Calculations on CaLaFe4Ge4 [P4/mmm, no. 123] with DFT-HSE06 (remark: doubtful: the cell isn't fully relaxed) yield a computed Eg of 0.00 eV.

Calculations on Nb4W2Mo3 [P-3m1, no. 164] (-1% (0001) biaxial strain) with DFT-r2SCAN yield a computed Eg of 0.00 eV.

Calculations on NaCaLuH6 [P-6, no. 174] (+1.6% (11-20) biaxial strain) with MN15 yield a computed Eg of 5.87 eV.

Calculations on Ba2LaSbO6 [Fm-3m, no. 225] (with the lattice vectors of Ba2DySbO6) with DFT-HSE06 yield a computed Eg of 6.03 eV.

Calculations on Au2HgSiS2Se2 [Fmm2, no. 42] with DFT (LDA) yield a computed Eg of 0.00 eV.

Calculations on Li7Ni2 [P-31m, no. 162] with DFT-HSE06 yield a computed Eg of 0.00 eV.

With HSE12, we obtain for Na4BaAs2 [R-3m, no. 166] (+3% biaxial strain parallel to (10-10), zero out-of-plane strain) a computed Eg of 1.19 eV.

With HSE06+D3, we obtain for ordered ZrSnS2.5Se1.5 [P3m1, no. 156] a computed Eg of 1.28 eV.

With PBEsol+DMFT, we obtain for Ni4N3 [I4/mmm, no. 139] a computed Eg of 0.00 eV.

Calculations on Pb3ZrTi2O9 [Pm, no. 6] (uniaxial ε_[001] = +2.4%, ε⊥ = 0) with mBJ yield a computed Eg of 2.75 eV.

Calculations on ordered AgBTe0.25S0.25Se1.5 [P1, no. 1] with HSEsol yield a computed Eg of 2.25 eV.

With rVV10, we obtain for C24H18N6 [P-1, no. 2] (remark: doubtful: the gap is so narrow that the bands may be crossed or inverted) a computed Eg of 0.13 eV.

Calculations on SrCaPd2CuGe3 [P1, no. 1] with DFT-PBEsol yield a computed Eg of 0.00 eV.

Calculations on zircon-type gadolinium orthovanadate ([110] axis strained uniaxially by +1%) with DFT-r2SCAN yield a computed Eg of 3.29 eV.

Calculations on Ba3Ta2CrO9 [P-3m1] (-2% uniaxial strain along [0001]) with DFT-PBEsol yield a computed Eg of 0.00 eV.

With DFT-PBEsol, we obtain for Pb3Cd2S5 [C2/m] a computed Eg of 0.70 eV.

With DFT (LDA), we obtain for InAl6As3Sb4 [R3m, no. 160] (with the lattice vectors of InGa6As3Sb4) a computed Eg of 0.00 eV.

Calculations on ZrNi3Ge2Si2 [Pm, no. 6] with DFT-HSE06 yield a computed Eg of 0.00 eV.

With DFT-HSE06, we obtain for SiSn [P3m1] a computed Eg of 0.82 eV.

Calculations on PbTiSe3 [Pm-3m, no. 221] with DFT (LDA) yield a computed Eg of 0.00 eV.

Calculations on SnMoSe4 [Cm, no. 8] (external pressure of 2 GPa) with DFT (LDA) yield a computed Eg of 0.00 eV.

With vdW-DF-cx, we obtain for Sr2Bi2O7 [C2/m] (on the lattice of Ba2Bi2O7) a computed Eg of 0.70 eV.

Calculations on AgGa2S3Br [Cm, no. 8] (with the lattice vectors of AgGa2S3I) with SCAN yield a computed Eg of 1.60 eV.

Calculations on Tl2AgRhCl6 [Fm-3m, no. 225] with ωB97X yield a computed Eg of 7.28 eV.

Calculations on Sr2CrTaO6 [Fm-3m] (spins alternating (001) planes) with r²SCAN0 yield a computed Eg of 5.35 eV.

With DSH, we obtain for C16H20S2 [P-1, no. 2] (external pressure of 2 GPa) a computed Eg of 4.32 eV.

Calculations on Zr6C3N2 [C2/m, no. 12] with BEEF-vdW yield a computed Eg of 0.00 eV.

In experiments on unstrained Zn3P2 (P42/nmc), the band gap is 1.5 eV. Calculations on alpha-trizinc diphosphide [P4_2/nmc, no. 137] (-3% biaxial strain parallel to (001), zero out-of-plane strain) with DFT-PBEsol yield a computed Eg of 0.16 eV.

Calculations on 2H-barium nickel trioxide [P6_3/mmc, no. 194] (+1% (11-20) biaxial strain) with TPSSh yield a computed Eg of 2.54 eV.

Experimentally, NaScTe2 (R-3m) has a band gap of 1.2 eV (powder, optical absorption). Calculations on NaScTe2 [R-3m, no. 166] with DFT-PBEsol yield a computed Eg of 0.54 eV.

Calculations on ScInPbCl6 [P312, no. 149] with DFT-HSE06 yield a computed Eg of 4.33 eV.

With MS2, we obtain for La2Au6In [Fm-3m, no. 225] (with the lattice vectors of Sr2Au6In) a computed Eg of 0.00 eV.